Computed values

According to r2SCAN+U, rhombohedral CoFe<sub>4</sub>GaO<sub>8</sub> [#160] has a largest atomic moment of 3.97 μB, a magnetisation of 1.24 T and a lead of parallel spins over the best other order of -62 meV per magnetic atom. According to PBE, KSbF6 [Cmcm] has a volume of 27.4 Å³/atom. At the r²SCAN level, rhombohedral ThZrN<sub>2</sub> [#166] shows an energy of formation of -1.79 eV/atom. At the r²SCAN level, tetragonal Cs<sub>2</sub>MgPb [#129] shows an energy of formation of -0.18 eV/atom. At the r²SCAN level, layered perovskite K<sub>2</sub>SrTa<sub>2</sub>O<sub>7</sub> (no spin) shows a volume of 14.4 Å³/atom. When K2SrTa2O7 (I4/mmm) is measured, the volume is 14.42 Å³/atom (diffraction). According to r2SCAN+U, cubic Tl<sub>3</sub>CrF<sub>6</sub> [#225] has a volume of 18.2 Å³/atom. At the r²SCAN level, Ti2VSnB4 [P-6m2] shows a density of 5.92 g/cm³, an energy above competing phases of 105 meV/atom, a cohesive energy of 6.06 eV/atom and a states at Fermi level of 0.41 per eV per atom. According to r2SCAN+U, Fe5O7 [Cm] (remark: the magnetic order is undecided) has a largest atomic moment of 3.92 μB, a magnetisation of 0.40 T and a lead of parallel spins over the best other order of -116 meV per magnetic atom. At the r2SCAN+rVV10 level, monoclinic Ag<sub>2</sub>HgSnS<sub>4</sub> [#7] shows an energy of formation of -0.29 eV/atom. According to PBE, monoclinic SrZnB<sub>2</sub>O<sub>5</sub> [#5] has an energy of formation of -2.40 eV/atom. At the r²SCAN level, tetragonal Sr<sub>2</sub>FeTiO<sub>6</sub> [#127] shows a largest atomic moment of 3.16 μB, a magnetisation of 0.39 T, a size of the spin polarisation at Fermi level of 56 % and a lead of parallel spins over the best other order of 12 meV per magnetic atom. According to HSE06, Ge2SeS3 [Pc] has a calculated least direct gap of 3.28 eV. According to r²SCAN, hexagonal Li<sub>4</sub>OsIr [#194] has an energy of formation of -0.01 eV/atom. At the r2SCAN+rVV10 level, cubic TiTa<sub>2</sub>Tc [#216] shows an energy of formation of -0.17 eV/atom. At the r2SCAN+U level, MnTiO4 [P2/c] shows a net moment of 0.00 μB/atom. According to HSE06, hexagonal Ba<sub>2</sub>LuAlO<sub>5</sub> [#194] has a calculated least direct gap of 3.77 eV, a density of 6.06 g/cm³ and an energy above competing phases of 16 meV/atom.